Computed values

| crystal | space group | case | theory | remark | result | lab value |
|---|---|---|---|---|---|---|
| Mn3Fe2Pt intermetallic | P3m1 | - | optB88-vdW | not the ground state | DOS within ~0.2 eV of E_F 1.495 states/eV per atom; spin polarization P close to the Fermi level -4.50 %; largest local spin magnetic moment μ_spin 3.209 μB | - |
| scandium manganese germanide (ScMnGe) | I4/mmm | - | r2SCAN | - | bulk elastic modulus 82 GPa | - |
| Rb3SbF6 | R3 | biaxially strained by -2% in the (0001) plane | r2SCAN | - | cell volume per atom 20.0 Å³/atom | - |
| LiZrPd2 | P63/mmc | - | r2SCAN | - | calculated energy band gap 0.00 eV | - |
| GeSiO4 | Fdd2 | - | GLLB-SC | - | directional harmonic mean hole mass ⟨1/m_h*⟩⁻¹ 2.412 m_e | - |
| HfS3 | P21/m | - | HSE06+D3 | - | cell volume per atom 20.6 Å³/atom | - |
| octachloronaphthalene | P21/c | - | rVV10 | - | min. optical phonon freq. at Γ (imag. as negative) 18.14 cm⁻¹ | - |
| C3H8ClNO4 | P21/c | - | LDA | doubtful | directional harmonic mean hole mass ⟨1/m_h*⟩⁻¹ 7.015 m_e | - |
| y-yttrium disilicate | - | biaxially strained by +1% in the (001) plane | r2SCAN | - | a 5.092 angstrom; b 8.154 angstrom; lattice constant c 7.289 angstrom; ρ 4.010 g/cm^3; mean nearest-neighbour (NN) spacing 1.727 angstrom; minimum first-shell distance around O 1.610 angstrom | Y2Si2O7 (P21/m): a = 5.036, b = 8.065, c = 7.327 Å (single crystal, single-crystal X-ray diffraction, on the paper's own axes); unstrained Y2Si2O7 (keiviite, monoclinic, thortveitite group, C2/m): density 4.05 g/cm³ |
| In2Sc3BN6 | Pm | - | PBEsol | - | min. optical phonon freq. at Γ (imag. as negative) -394.9 cm⁻¹ | - |
| Mo3IrPtAl3 intermetallic | R3 | - | PBEsol | - | cell volume per atom 14.8 Å³/atom | - |
| strontium cobalt indium oxide (Sr2CoIn2O6) | C2/m | - | WC | - | DOS within ~0.4 eV of E_F 0.261 states/eV per atom; spin polarization P close to the Fermi level -87.02 %; largest local spin magnetic moment μ_spin 2.522 μB | - |
| sodium calcium cobalt hydride (NaCaCoH6) | F-43m | - | B3PW91 | - | calculated energy band gap 4.58 eV | - |
| potassium iron oxide (KFeO3) | Pm-3m | up-up-down magnetic order | HSE06 | - | calculated energy band gap 0.00 eV | - |
| Hg3SnPb2As3Sb3 | Cm | - | HSE06 | - | DOS within ~0.4 eV of E_F 0.107 states/eV per atom | - |
| Ti3Ru2Tl3 | P-62m | - | PBEsol | - | heat of formation -0.13 eV/atom | - |
| NbAg3 | Fm-3m | - | SOGGA | - | DOS within ~0.2 eV of E_F 0.431 states/eV per atom; average electron speed at the Fermi level 4.025 10⁵ m/s | - |
| HfInSn intermetallic | Cmcm | - | r2SCAN | - | DOS within ~0.2 eV of E_F 0.455 states/eV per atom | - |
| Mn2Fe5Pt3 intermetallic | P2/m | - | optPBE-vdW | - | net magnetization 2.15 Bohr magnetons per atom | - |
| Ge7S6Se | R-3 | - | PBEsol | - | cell volume per atom 19.3 Å³/atom | - |
| C10H4F3NO2S | P21/c | at a pressure of 2 GPa | LDA | - | calculated energy band gap 2.59 eV | - |
| As2S3O2 | C2/c | - | rev-vdW-DF2 | - | cell volume per atom 19.1 Å³/atom | - |
| vanadium hydride (VH4) | C2/c | constrained to the SnH4 lattice | rev-vdW-DF2 | - | net magnetization 0.20 Bohr magnetons per atom | - |
| FeNiZn4Cd2 intermetallic | P4/mmm | - | MACE-MPA-0 (machine-learned potential) | - | min. optical phonon freq. at Γ (imag. as negative) 43.89 cm⁻¹ | - |